Computed values

At the r2SCAN+SOC level, NbS3Sr in Pm-3m, no. 221 shows an E_form of -1.58 eV per atom.
At the DFT-LDA level, 4H-Ge in P63/mmc (+1% uniaxial strain along [0001]) shows an energy difference ΔE with respect to the unstrained lattice of 1.040 meV atom⁻¹ and a uniaxial stress (+ tensile, − compressive) of 1.453 GPa.
According to hybrid DFT (HSE06), O8Si3Zr in P-42m, no. 111 has a calculated lowest direct band-gap energy E_dir of 5.873 eV.
At the r2SCAN+rVV10 level, CaCrF6 in R-3 shows a volume of 13.3 Å³/atom. In experiments on it, the volume is 14.54 Å³/atom (diffraction).
At the r2SCAN+rVV10 level, C8H6N2O2S4 in P-1, no. 2 (at 1.5 GPa) shows an effective mass of electrons of 0.83 m_0.
At the hybrid DFT (HSE06) level, MnO in Cm, no. 8 (at 6 GPa) shows a maximum local spin moment of 4.419 μB. In the lab, MnO (Fm-3m) at ambient pressure shows an ordered moment of 5 μB (for Mn, neutron diffraction).
At the DFT (r2SCAN) level, Ag8Al2P in C2/m, no. 12 shows an average Ag-site bond length (first coordination sphere) of 2.878 Å.
According to DFT (PBEsol), Co6PdNi in Pmm2 has a DOS within ~0.2 eV of E_F of 0.968 states/eV per atom, a near-E_F spin polarization of -69.03 % and a maximum local spin moment of 1.677 μB.
At the PBEsol+DMFT level, Co8IrPt in P3m1, no. 156 shows a maximum long-time d-shell magnetic moment in the paramagnetic phase of 1.029 μB, a maximum instantaneous local moment of a d shell of 1.690 μB and a mass enhancement factor of 2.279.
At the DFT (r2SCAN) level, Sb2Se2SnTe2 in I-4m2, no. 119 shows a volume of 30.2 Å³/atom.
According to SevenNet-0 (machine-learned potential), NaSScSe in R3m, no. 160 has an E_form of -1.68 eV per atom.
According to HISS, InPt2U in I4/mmm, no. 139 (+1% equibiaxial strain in (001)) has a net spin moment of 0.00 μB/atom.
At the optB88-vdW level, AuBi2CuSr4 in P4/mmm, no. 123 shows a bulk elastic modulus of 37 GPa.
At the SevenNet-0 (machine-learned potential) level, SmSeF in R-3m shows a volume of 23.1 Å³/atom.
At the hybrid DFT (HSE06) level, SrZnO2 in R-3m (+1% biaxial strain in the (10-10) plane) shows a volume of 19.2 Å³/atom. As measured, unstrained SrZnO2 (Pnma) has a volume of 13.90 Å³/atom (diffraction).
According to DFT (PBEsol), Co12PdRu3 in P-6m2 has a volume of 11.3 Å³/atom.
At the PET-OMat-S (machine-learned potential) level, AsCa2CdSb in Cmc2_1, no. 36 shows an isotropic shear modulus μ (Hill approximation) of 20.87 GPa, a Hill-averaged Young's modulus of 52.61 GPa, a ν_VRH of 0.261, an isotropic aggregate V_P of 3.760 km/s, an isotropic aggregate V_S of 2.140 km/s and a Debye temperature from elastic constants of 232.2 K.
At the PBEsol0 level, KLiS2Zn in I-4m2, no. 119 (with the lattice vectors of RbLiZnS2) shows a calculated lowest direct band-gap energy E_dir of 4.262 eV.
At the PET-OMat-S (machine-learned potential) level, Ti3NbAlCo in Amm2 (remark: without LO-TO splitting) shows a top zone-centre optical mode of 336 1/cm.
At the DFT (r2SCAN) level, Mg4SnSe5 in R-3m (+2.25% shear strain between [0001] and [11-20]) (remark: doubtful) shows an effective mass of electrons of 0.29 m_0.
At the GFN1-xTB (tight binding) level, Al5AsGaP5 in P3m1, no. 156 shows a C44 of 31.92 GPa, a ν_VRH of 0.272, a H_V (empirical estimate) of 5.460 GPa, an isotropic aggregate V_P of 6.446 km/s, an isotropic aggregate V_S of 3.608 km/s and a Debye temperature from elastic constants of 429.0 K.
According to hybrid DFT (HSE06), WRu3CoSi5 in P4mm has an E_form of -0.45 eV per atom.
According to HSE06+D3(BJ), ordered Ga0.5Al0.5N in P6_3mc, no. 186 has a calculated lowest direct band-gap energy E_dir of 3.960 eV.
According to HSEsol, C2N2 in Pbca, no. 61 (-2% equibiaxial strain in (001)) has a calculated lowest direct band-gap energy E_dir of 6.278 eV.